Electron mass: calculated and measured

tetragonal InTe (I4/mcm)
- expt.: 0.09 m_e (tetragonal)
- calculated, HSE06 with spin–orbit coupling: 0.22 m_e

TlS (I4/mcm)
- expt.: 0.07 m_e (tetragonal)
- calculated, DFT (PBE): 0.35 m_e

chalcopyrite CdGeAs2
- expt.: 0.02 m_e
- expt.: 0.035 m_e (chalcopyrite, 300 K)
- calculated, r²SCAN+D4: 0.03 m_e
- calculated, mBJ: 0.052 m_e
- calculated, LMBJ: 0.047 m_e
- calculated, hybrid DFT (HSE06): 0.035 m_e
- calculated, r²SCAN+rVV10: 0.029 m_e

cubic SrTiO3
- expt.: 1.8 mₑ (roughly, a density-of-states mass, at light doping, below 9 K, from the electronic specific heat, on Nb-doped single crystals)
- expt.: 1.3 m_e (density-of-states, degenerate n-type, Schottky barrier tunnelling)
- expt.: 1.5 mₑ (a cyclotron mass, at a low temperature, by quantum oscillations, on electron-doped single crystals)
- calculated, DFT (PBE): 0.577 m_e
- calculated, rev-vdW-DF2: 0.554 m_e
- calculated, revTPSS: 0.559 m_e
- calculated, hybrid DFT (HSE06): 0.566 m_e
- calculated, DFT (LDA): 0.52 m_e
- calculated, DFT (r2SCAN): 0.604 m_e
- calculated, mBJ: 0.752 m_e
- calculated, DFT (PBEsol): 0.54 m_e

monoclinic WO3 (P21/c)
- expt.: 0.9 m_e (298 K, approximate value)
- calculated, DFT (LDA): 0.396 m_e
- calculated, hybrid DFT (HSE06): 0.437 m_e
- calculated, HISS: 0.446 m_e
- calculated, DFT (PBE): 0.5 m_e
- calculated, DFT (PBEsol): 0.388 m_e
- calculated, DFT (r2SCAN): 0.447 m_e
- calculated, r²SCAN+SOC: 0.476 m_e

zinc-blende ZnSe (F-43m)
- expt.: 0.16 m_e (cubic)
- calculated, hybrid DFT (HSE06): 0.13 m_e
- calculated, DFT (PBEsol): 0.092 m_e
- calculated, AM05: 0.098 m_e
- calculated, TM: 0.11 m_e
- calculated, MS2: 0.118 m_e
- calculated, TPSS: 0.106 m_e
- calculated, mBJ: 0.191 m_e
- calculated, DFT (PBE): 0.09 m_e

rhombohedral Bi2Se3 (R-3m)
- expt.: 0.155 m_e
- expt.: 0.16 m_e (density-of-states, from transport, extrapolated to band edge)
- calculated, HSE06 with spin–orbit coupling: 0.092 m_e
- calculated, r²SCAN+D3(BJ): 0.131 m_e
- calculated, r²SCAN+D4: 0.154 m_e
- calculated, PBEsol+D3(BJ): 0.122 m_e
- calculated, GLLB-SC: 0.145 m_e
- calculated, r²SCAN+rVV10: 0.18 m_e

antifluorite Mg2Sn (Fm-3m)
- expt.: 1.2 m_e (density-of-states mass)
- expt.: 0.37 m_e (antifluorite, density-of-states)
- expt.: 0.15 m_e (conductivity effective mass)
- calculated, DFT (r2SCAN): 0.24 m_e